1. Hf3Zr2Se10 [P-3m1], +1% biaxial strain in the (0001) plane: PBE+D3(BJ) cell volume per atom 24.7 Å3/atom
2. RuRh [C2], P = 8 GPa: GGA-PBEsol cell volume per atom 13.1 Å3/atom
3. Al2InGaO6 [R3], +1% biaxial strain in the (0001) plane: SevenNet-0 (machine-learned potential) cell volume per atom 10.1 Å3/atom
4. MgZnNI [R3m]: PBE+D3(BJ) cell volume per atom 16.7 Å3/atom
5. YRe2SiC [Cmcm], ε_[001] = +1.5%, uniaxial: r²SCAN cell volume per atom 15.6 Å3/atom
6. tetragonal BaTiO3 [P4mm]: GGA-PBE cell volume per atom 13.4 Å3/atom [experiment: volume = 12.81 Å³/atom (298 K, diffraction)]
7. Ga2AlAs3 [P3m1]: PBE+D4 cell volume per atom 22.8 Å3/atom
8. Zr2Ag [I4/mmm]: GGA-PBEsol cell volume per atom 20.6 Å3/atom [experiment: volume = 21.08 Å³/atom (diffraction)]
9. ordered Si0.5Ge0.5 [Pmma]: LAK cell volume per atom 22.1 Å3/atom
10. Ba3ZrHf2O9 [P-3m1]: MACE-MPA-0 (machine-learned potential) cell volume per atom 15.1 Å3/atom
11. TaMoSSe3 [P3m1], (0001) plane strained biaxially by +0.5%: PBE+D3(BJ) cell volume per atom 20.1 Å3/atom
12. K2TlScBr6 [Fm-3m], P = 8 GPa: GGA-PBEsol cell volume per atom 29.3 Å3/atom
13. InGa2SbBi2 [P3m1]: GGA-PBEsol cell volume per atom 32.7 Å3/atom
14. In2GeS [R3m]: SevenNet-0 (machine-learned potential) cell volume per atom 29.1 Å3/atom
15. Y2GeSiO7 [Cm], (010) plane strained biaxially by -0.75%: MACE-MPA-0 (machine-learned potential) cell volume per atom 13.9 Å3/atom
16. SnCS4 [C2/m]: GGA-PBEsol cell volume per atom 23.3 Å3/atom